Simulation summary

Compound & Space group & Method & Bulk modulus [GPa] & lab value \\
\hline
CsNb6S8 & P-6 & DFT-PBEsol & 112 & - \\
Fe2O3 & I41/amd & r²SCAN+U & 157 & Fe2O3 (hematite, R-3c): bulk modulus = 228 GPa (diamond-anvil XRD) \\
HgTiSe2 & P-3m1 & r²SCAN+rVV10 & 29 & - \\
LiGa2SnSb & P-4m2 & DFT-r2SCAN & 49 & - \\
Sb2Se3 & C2/m & r²SCAN+rVV10 & 28 & Sb2Se3 (Pnma): bulk modulus = 30 GPa (powder, pressure-volume equation of state) \\
BeZn8As6 & P21 & DFT-r2SCAN & 72 & - \\
MgV3O6 & P1 & r²SCAN+U & 103 & - \\
cotunnite HfO2 & Pnma & DFT-r2SCAN & 251 & bulk modulus = 340 GPa (PbCl2 type) \\
TiVB2 & Amm2 & DFT-r2SCAN & 247 & - \\
Cu2MgHfO4 & Pnnm & r²SCAN+U & 135 & - \\
ScSe & P63/mmc & DFT-PBEsol & 92 & - \\
ZnRuO4 & P2/c & DFT-r2SCAN & 162 & - \\
YNiO3 & P21/c & r²SCAN+U & 191 & - \\
Cs2CoSnO4 & I-4 & r²SCAN+U & 54 & - \\
Tl4Ge8S3 & P-3m1 & r²SCAN+rVV10 & 39 & - \\
Na2InBi & Fm-3m & r²SCAN+rVV10 & 28 & - \\